First-principles data

When MnRhAs in P6₃mc, #186 is calculated with PBEsol, the average DOS within approximately ±0.4 eV of the Fermi level is 0.541 states/eV per atom, the spin polarisation near the Fermi level is -9.25 % and the maximum site-projected spin moment is 3.441 μ_B. Experimentally, MnRhAs (hexagonal Fe2P-type, P-62m) has an ordered moment of 3.55 μB (for Mn, 6 K, neutron diffraction). When Ni₇In₃ (100) in C2/m, #12 (6.5 Å thick film) is calculated with HSE06, the work function φ is 4.08 eV. When Co₅Cu (11-20) in P-6m2, #187 (3.7 Å thick film) is calculated with r²SCAN (remark: doubtful), the spin polarisation near the Fermi level is -73.19 %. When GaAlAsSb (010) in Cm, #8 (10.6 Å thick film) is calculated with r2SCAN+D3(BJ), the surface formation energy is 0.60 J/m².